| Formula | Symmetry | Theory | Result | measured |
|---|---|---|---|---|
| Sr$_{2}$Co$_{2}$O$_{5}$ | Pmmm | r²SCAN | mass per unit volume 5.47 g/cc; energy of cohesion 5.09 eV/atom | - |
| Zr$_{3}$Te$_{3}$SeS | R-3m | r²SCAN | mean atomic volume 27 Å3/atom | - |
| Mn$_{2}$V$_{4}$O$_{13}$ | C2/m | r2SCAN+U | mass per unit volume 3.71 g/cc; energy above the convex hull of competing phases 104 meV/atom | - |
| Sr2La2Cu3O10 | I4/mmm | r²SCAN | formation energy -2.2 eV/atom | - |
| M'-YTaO4 | P2/c | GGA-PBE | calculated band gap E$_{g}$ 4.1 eV | optical gap = 5.1 eV (at an unstated temperature, from absorption and luminescence, on a powder) |
| pentaniobium trisilicide | I4/mcm | r²SCAN | mass per unit volume 7.07 g/cc; energy above the convex hull of competing phases -61 meV/atom; energy of cohesion 6.51 eV/atom; electronic density of states at the Fermi level N(E$_{F}$) 0.37 per eV per atom | density = 7.13 g/cm³ (α, X-ray) |
| Mg6As2O11 | P-1 | GGA-PBE | calculated E$_{g}$ (direct) 2.81 eV | - |
| Ni3Fe3O8 | C2/m | r²SCAN | formation energy -1.3 eV/atom | - |